DFT results

We ran GGA-PBE on SiIn (space group F4̄3m, cubic) and found that its density is 4.176 g/cm³, its mean nearest-neighbour distance is 2.643 Å, its a is 6.103 Å and its minimum pair distance r_min around In sites is 2.643 Å.
When TaZr (space group P4/mmm, tetragonal) is calculated with PET-OMat-S (machine-learned potential), the atomic volume is 20.6 Å³ per atom.
When SnBa₃S₅ (space group I4/mcm, tetragonal) (+1% biaxial strain in the (001) plane) is calculated with HSE06@PBE, the computed energy gap is 2.71 eV.
When GeBi2Te4 (R-3m) at ambient pressure is measured, the band gap is 0.2 eV. When GeBi₂Te₄ (space group R3̄m, rhombohedral) (at 2 GPa) is calculated with rVV10, the computed min. direct gap is 0.436 eV.
When MoSnSe₄ (space group P3m1, trigonal) is calculated with rev-vdW-DF2, the DOS within ~0.2 eV of E_F is 0.301 states/eV per atom.
We ran GGA-PBE on Al₃P₂As (space group P3m1, trigonal) (+1.6% biaxial strain in the (0001) plane) and found that its lattice strain Δd/d_0 of the (0001) planes is -0.780 %.
We ran GGA-PBE on PbZnPdRu (space group P4mm, tetragonal) (-0.8% biaxial strain in the (001) plane) and found that its atomic volume is 17.0 Å³ per atom.
When TiMnO₃-I (+3.38% shear strain between [1-100] and [11-20]) is calculated with GGA-PBE, the magnetic moment per atom is 0.00 Bohr magnetons per atom.
As measured, SiO2 (P42/mnm) has an optical gap of 8.75 eV (single crystal, 290 K, optical absorption threshold). When alpha-quartz SiO₂ (space group P3₂21, trigonal) is calculated with HSE06@PBE, the computed min. direct gap is 7.970 eV.
We ran r²SCANh on CeBaNaSbO₆ (space group F4̄3m, cubic) (-1.5% uniaxial strain along [111]) and found that its computed energy gap is 3.43 eV.
When Ti₃ZrO₈ (space group P1, triclinic) (+1% biaxial strain in the (001) plane) is calculated with GGA-PBE, the electron effective mass is 0.79 m_0.
When Al₂CuRh (space group P4/mmm, tetragonal) is calculated with r²SCAN, the E_f is -0.70 eV atom⁻¹.
When Cd₄S₃Se (space group Pmm2, orthorhombic) (+0.8% biaxial strain in the (001) plane) is calculated with GGA-PBE, the softest optical mode frequency at q = 0 (negative if unstable) is 42.82 cm⁻¹.
We ran GGA-PBE on Bi₄Nb₃Ta (space group Pmm2, orthorhombic) and found that its maximum distance from Ta to its first-shell neighbors is 2.897 Å.
When AlBNAs (space group P6̄m2, hexagonal) is calculated with r²SCAN+D3(BJ) (remark: without LO-TO splitting), the highest Γ-point phonon frequency is 974 cm⁻¹.
We ran rev-vdW-DF2 on YbGePCl (space group R3m, rhombohedral) and found that its atomic volume is 23.9 Å³ per atom.